DFT results

Calculations on α-GeTe [R3m] with DFT-PBEsol yield a ΔHf of -0.11 eV per atom. Experimentally, GeTe (R3m) has a formation enthalpy of -49.5 kJ/mol (powder, 298 K).
Calculations on orthorhombic SrSbBr [Fmmm] with DFT-PBE yield a ΔHf of -1.19 eV per atom.
With PET-OMat-S+D3(BJ) (machine-learned potential), we obtain for trigonal Sn3S5Se [P3m1] a ΔHf of -0.51 eV per atom.
With SevenNet-l3i5 (machine-learned potential), we obtain for LaTaO4 [P-4m2] a ΔHf of -2.91 eV per atom.
Calculations on rhombohedral NaAlNBr [R3m] with rev-vdW-DF2 yield a ΔHf of -0.21 eV per atom.
With PBE+U, we obtain for TiMn3P4O16 [Pm] a ΔHf of -2.64 eV per atom.
With PW91, we obtain for rhombohedral Ca4ZnO5 [R-3m] (remark: doubtful: it includes the strain energy of another functional's geometry) a ΔHf of -2.76 eV per atom.
With MS2, we obtain for trigonal ordered Sn0.25Ge0.375Si0.375 [P3m1] (remark: doubtful: it includes the strain energy of another functional's geometry) a ΔHf of 0.13 eV per atom.
With DFT-PBE, we obtain for YFe7Co3 [R-3c] a ΔHf of 0.16 eV per atom.
With DFT-PBE, we obtain for tetragonal Hf2Au [I4/mmm] a ΔHf of -0.45 eV per atom.
Calculations on HfNbSi4 [Amm2] with DFT-PBEsol yield a ΔHf of -0.57 eV per atom.
With DFT-PBE, we obtain for tetragonal Bi2InN3 [I4/mmm] a ΔHf of 0.63 eV per atom.